DFT-LDA gives Ti2AlN in P63/mmc a density of states within about 0.2 eV of the Fermi energy of 0.464 states/eV per atom. DFT-LDA gives Cu₂Ir in No. 139 a density of states within about 0.2 eV of the Fermi energy of 0.879 states/eV per atom and a mean magnitude of the group velocity on the Fermi surface of 3.798 10⁵ m/s. DFT-LDA gives MoTa in No. 129 a density of states within about 0.2 eV of the Fermi energy of 0.583 states/eV per atom and a mean magnitude of the group velocity on the Fermi surface of 7.363 10⁵ m/s. r2SCAN meta-GGA predicts that hexagonal CW in No. 187 (+2.4% uniaxial deformation along [0001], cell otherwise fixed) has a density of states within about 0.2 eV of the Fermi energy of 0.117 states/eV per atom, an E_strain of 17.70 meV per atom and a uniaxial stress (tension positive) of 22.18 GPa. GGA-PBE predicts that Cu₂La in No. 191 (+0.8% uniaxial strain parallel to [0001]) has a density of states within about 0.2 eV of the Fermi energy of 0.604 states/eV per atom, a mean magnitude of the group velocity on the Fermi surface of 5.452 10⁵ m/s, an E_strain of 0.260 meV per atom and a uniaxial stress (tension positive) of 0.424 GPa. r2SCAN meta-GGA gives TaNbN2 in P-6m2 a density of states within about 0.2 eV of the Fermi energy of 0.046 states/eV per atom, a polycrystalline shear modulus in the Voigt-Reuss-Hill approximation of 244.2 GPa, a Young's modulus E in the Hill approximation of 593.1 GPa, a C11 of 642.7 GPa, a C12 of 211.9 GPa and a C13 of 143.6 GPa. r2SCAN meta-GGA gives AlIn in No. 227 a density of states within about 0.2 eV of the Fermi energy of 0.447 states/eV per atom. PW91 predicts that fluorite-type H₂Ti has a density of states within about 0.2 eV of the Fermi energy of 0.569 states/eV per atom and a mean magnitude of the group velocity on the Fermi surface of 1.932 10⁵ m/s. r2SCAN meta-GGA predicts that AuSn₃ in No. 221 (with the lattice vectors of AuCu₃) has a density of states within about 0.2 eV of the Fermi energy of 0.280 states/eV per atom and a mean magnitude of the group velocity on the Fermi surface of 13.14 10⁵ m/s. GGA-PBEsol predicts that β1-Cu3Al in Fm-3m has a density of states within about 0.2 eV of the Fermi energy of 0.265 states/eV per atom, a mean magnitude of the group velocity on the Fermi surface of 11.81 10⁵ m/s, an intraband plasma frequency ωp (isotropic average) of 9.145 eV and an orientation-averaged ρλ product of 7.062 10⁻¹⁶ Ω m². vdW-DF gives AgMo in No. 51 (with the lattice vectors of MoIr) a density of states within about 0.2 eV of the Fermi energy of 0.725 states/eV per atom and a mean magnitude of the group velocity on the Fermi surface of 4.478 10⁵ m/s. PBE+rVV10L predicts that hcp Ag (+2% uniaxial strain parallel to [11̄00]) has a density of states within about 0.2 eV of the Fermi energy of 0.287 states/eV per atom, a mean magnitude of the group velocity on the Fermi surface of 12.97 10⁵ m/s, an intraband plasma frequency ωp (isotropic average) of 9.041 eV and an orientation-averaged ρλ product of 8.333 10⁻¹⁶ Ω m². As measured, unstrained Ag (Fm-3m) has a plasma energy of 9.1 eV (300 K, infrared Drude fit). WC predicts that fluorite-type Al₂Pt (biaxial ε∥ = +2.4%, (110) plane) has a density of states within about 0.2 eV of the Fermi energy of 0.398 states/eV per atom and a mean magnitude of the group velocity on the Fermi surface of 9.710 10⁵ m/s. GGA-PBE predicts that LaNi₂Si₂ in No. 139 has a density of states within about 0.2 eV of the Fermi energy of 0.769 states/eV per atom. GGA-PBE gives fcc Al a density of states within about 0.2 eV of the Fermi energy of 0.414 states/eV per atom, an intraband plasma frequency ωp (isotropic average) of 12.50 eV and an orientation-averaged ρλ product of 4.987 10⁻¹⁶ Ω m². Experiment gives it a plasma energy of 14.75 eV (fcc, optical) and a product of resistivity and mean free path of 7.6 10⁻¹⁶ Ω m² (single crystal, by Fuchs' model, residual resistivity against thickness). r2SCAN meta-GGA predicts that CsCl-type InRh has a density of states within about 0.2 eV of the Fermi energy of 0.541 states/eV per atom and a mean magnitude of the group velocity on the Fermi surface of 4.199 10⁵ m/s. GGA-PBE gives Be in No. 194 a density of states within about 0.2 eV of the Fermi energy of 0.058 states/eV per atom. GGA-PBEsol predicts that Al₃Au in No. 194 has a density of states within about 0.2 eV of the Fermi energy of 0.447 states/eV per atom. LAK gives BGaP₃Sb in No. 156 (with the lattice vectors of GaAlBP₃) a density of states within about 0.2 eV of the Fermi energy of 0.428 states/eV per atom. GGA-PBE predicts that OsTi in No. 221 (with the lattice vectors of HfOs) has a density of states within about 0.2 eV of the Fermi energy of 0.195 states/eV per atom and a mean magnitude of the group velocity on the Fermi surface of 6.099 10⁵ m/s. GGA-PBE gives γ-CuTi (biaxial ε∥ = +1%, (001) plane) a density of states within about 0.2 eV of the Fermi energy of 0.625 states/eV per atom, a mean magnitude of the group velocity on the Fermi surface of 3.690 10⁵ m/s, an E_strain of 0.854 meV per atom and an average of the two in-plane principal stresses (tension taken as positive) of 1.615 GPa. rev-vdW-DF2 gives WAlB in Cmcm a density of states within about 0.2 eV of the Fermi energy of 0.202 states/eV per atom. GGA-PBEsol gives rhombohedral Sb in No. 166 (biaxial ε∥ = -1%, (0001) plane) (remark: doubtful) a density of states within about 0.2 eV of the Fermi energy of 0.108 states/eV per atom. r2SCAN meta-GGA gives Mo₂TaW in No. 10 a density of states within about 0.2 eV of the Fermi energy of 0.377 states/eV per atom, a mean magnitude of the group velocity on the Fermi surface of 7.766 10⁵ m/s, an intraband plasma frequency ωp (isotropic average) of 6.803 eV and an orientation-averaged ρλ product of 9.894 10⁻¹⁶ Ω m².